Task: estimate the AM05 result for Cu5Ca (#191).
Answer: volume 14.5 Å³/atom

Task: estimate the PET-OMAD-S (machine-learned potential) result for cadmium thiogallate (CdGa2S4) (1.5 GPa).
Answer: elastic constant C44 35.03 GPa, Poisson's ratio (Hill average) 0.285, longitudinal speed of sound in a polycrystal 4.279 km/s, transverse speed of sound in a polycrystal 2.345 km/s and elastic Debye temperature 280.3 K
As measured, CdGa2S4 (phase not stated) at ambient pressure has a Debye temperature of 394 K (100 K, calorimetric, effective value from heat capacity at the stated temperature).

Q: What does PBEsol give for CdS (P63mc) (on the lattice of CdSe)?
A: The hole mass (harmonic mean over directions) is 0.292 m_e.
As measured, unstrained CdS (wurtzite, P63mc) has a hole mass of 0.8 m_e.

Q: What does rSCAN give for vacancy-ordered double perovskite rubidium hexachloroplatinate?
A: The calculated band gap is 2.10 eV.

Q: What does r2SCANh give for cubic aluminum antimonide?
A: The calculated smallest direct gap is 2.553 eV.
As measured, AlSb (F-43m) has a smallest direct gap of 2.22 eV.

Q: What does PBE give for AlInSc2N4 (#160)?
A: The calculated band gap is 0.98 eV.

Task: estimate the LDA result for Sr2PBr (#166).
Answer: hole mass (harmonic mean over directions) 0.644 m_e

Q: What does AM05 give for vacancy-ordered double perovskite cesium hexachlorostannate (ε_biax = -1% in the (001) plane)?
A: The mean electron effective mass is 0.65 m_e.

Task: estimate the PBE0 result for rock-salt calcium telluride.
Answer: calculated band gap 2.95 eV
Measurements on CaTe (Fm-3m) find an optical gap of 4.1 eV.

Q: What does LAK give for MgO (Fm-3m)?
A: The volume is 9.3 Å³/atom.
In experiments on it, the volume is 9.33 Å³/atom (298 K, diffraction).

Q: What does rev-vdW-DF2 give for K2Sb2Al2O7 (#164) (remark: doubtful)?
A: The hole mass (harmonic mean over directions) is 1.859 m_e.

Q: What does LAK give for CsCl-type GaCo (in the CoAl lattice)?
A: The density of states within about 0.2 eV of the Fermi level is 0.478 states/eV per atom, the mean Fermi velocity is 5.281 10⁵ m/s, the spin polarisation near the Fermi level is 25.08 % and the largest spin moment on one atom is 0.632 μB.